When Fe2SrAs2 (I4/mmm, No. 139) is calculated with LAK, the lattice parameter along the a axis is 4.028 Å and the c-axis lattice parameter is 13.020 Å. In the lab, Fe2SrAs2 (I4/mmm) shows a = 3.924, c = 12.364 Å (diffraction). When rock-salt KBr is calculated with revTPSS, the speed of sound for longitudinal waves is 2.95 km/s, the shear-wave speed is 1.68 km/s and the Debye temperature θD is 163 K. Experimentally, it has a longitudinal speed of sound of 3.08 km/s (at 298 K), a transverse speed of sound of 1.7 km/s (at 298 K) and a Debye temperature of 174 K (cubic). When Ag2Gd (I4/mmm, No. 139) is calculated with HSE06+D3, the lattice parameter along the a axis is 3.680 Å and the c-axis lattice parameter is 9.164 Å. Experiment gives Ag2Gd (I4/mmm) a = 3.728, c = 9.296 Å (MoSi2 type, X-ray diffraction). When monoclinic GeP is calculated with MACE-MPA-0 (a learned potential that was trained on PBE), at its own relaxed structure and not DFT's, the E_f is 0.0 eV/atom. Experimentally, it has a formation enthalpy of -24.3 kJ/mol (give or take 0.016, relative to white phosphorus, at 298 K, from the dissociation pressure). We ran PBE0 on SnCs2I6 (Fm-3m, No. 225) and found that its highest phonon frequency as q → 0 including the nonanalytic term is 179 1/cm. We ran BEEF-vdW on FeBr2 (P-3m1) and found that its calculated E_gap is 0.0 eV. We ran BEEF-vdW on NaAl11O17 (P63/mmc) and found that its E_f is -3.0 eV/atom. We ran LDA on double perovskite NbYSr2O6 and found that its lattice parameter along the a axis is 5.712 Å, its lattice parameter b is 5.813 Å, its c-axis lattice parameter is 9.906 Å and its β angle is 124.98 °. We ran r2SCAN on Heusler GaVMn2 (Fm-3m, No. 225) and found that its magnetic moment per atom is 1.1 μB per atom. In experiments on it, the saturation moment per atom is 0.47 μB (polycrystal, 5 K, magnetometry). When zinc-blende InAs is calculated with rVV10, the stiffness matrix element C33 is 67.6 GPa, the stiffness matrix element C44 is 31.4 GPa and the stiffness matrix element C66 is 31.4 GPa. Experiment gives InAs (F-43m) a C44 of 39.5 GPa (293 K). We ran PET-OMat (a learned potential that was trained on PBE), at its own relaxed structure and not DFT's on AuHf (P4/nmm, No. 129) and found that its E_f is -0.6 eV/atom. We ran PET-MAD, harmonic, on a structure that the potential relaxed and DFT didn't on hcp Mg (P6_3/mmc, No. 194) (remark: the same as without the splitting, since it has no polar mode) and found that its highest phonon frequency as q → 0 including the nonanalytic term is 257 1/cm. We ran r²SCAN0 on TlGaTe2 (I4/mcm) and found that its Debye temperature θD is 154 K. In the lab, it shows a Debye temperature of 155 K (TlSe type). We ran BLYP on alpha-KHF2 (I4/mcm, No. 140) and found that its lattice parameter along the a axis is 5.790 Å and its c-axis lattice parameter is 6.985 Å. In the lab, it shows a = 5.68, c = 6.82 Å (F5_2 type). We ran vdW-DF2 on orthorhombic VInO4 and found that its shear modulus of a randomly oriented polycrystal is 39.0 GPa, its effective isotropic Young modulus Y is 99.4 GPa, its isotropic Poisson ratio ν is 0.275, its stiffness matrix element C11 is 181 GPa, its stiffness matrix element C12 is 58.2 GPa and its stiffness matrix element C13 is 60.8 GPa. We ran MS2 on geikielite (MgTiO3) (R-3) and found that its calculated lowest direct bandgap is 4.00 eV. When it is measured, the band gap is 3.7 eV (geikielite). We ran r2SCAN on beryl (Al2Be3Si6O18) and found that its stiffness matrix element C33 is 289 GPa, its stiffness matrix element C44 is 65.7 GPa and its stiffness matrix element C66 is 90.1 GPa. In experiments on Al2Be3Si6O18 (P6/mcc), the C33 is 265 GPa (beryl, single crystal, 298 K, sea green beryl), the C44 is 66.1 GPa (hexagonal, single crystal, 298 K) and the C66 is 86.6 GPa (beryl, single crystal, bending and twisting rods). We ran rev-vdW-DF2 on Na2Ti3O7 (P21/m) (remark: without LO-TO splitting) and found that its highest phonon wavenumber at q = 0 (without LO–TO splitting) is 883 1/cm. We ran an optimally tuned hybrid with spin-orbit coupling on Th2Cu3K3S7 (Cmcm, No. 63) (geometry: r2SCAN) and found that its calculated lowest direct bandgap is 2.79 eV. Measurements on Th2Cu3K3S7 (Cmcm) find an optical gap of 2.49 eV (at an unstated temperature, by optical spectroscopy). When half-Heusler HfNiSn (F-43m) is calculated with B3LYP, the mean atomic volume is 19 Å³ per atom. In the lab, it shows a volume of 18.76 Å³/atom (diffraction). We ran B3LYP on L21 TiCo2Si and found that its Co spin moment is 1.31 μ_B and its Ti spin moment is 0.29 μ_B. We ran PBE0 on AlBr3 (P21/c) (remark: it relaxed far from the starting structure) and found that its E_f is -1.3 eV/atom. In the lab, it shows a formation enthalpy of -132 kcal/mol (298.15 K). When CsCl-type AgSc is calculated with r²SCANh, the E_f is -0.3 eV/atom. When it is measured, the formation enthalpy is -52.5 kJ/mol. When columbite Nb2CoO6 (geometry: r2SCAN-rVV10) is calculated with HSE06 (remark: on the structure from r²SCAN+rVV10), the electronic part of the relative permittivity (εel) is 5.06.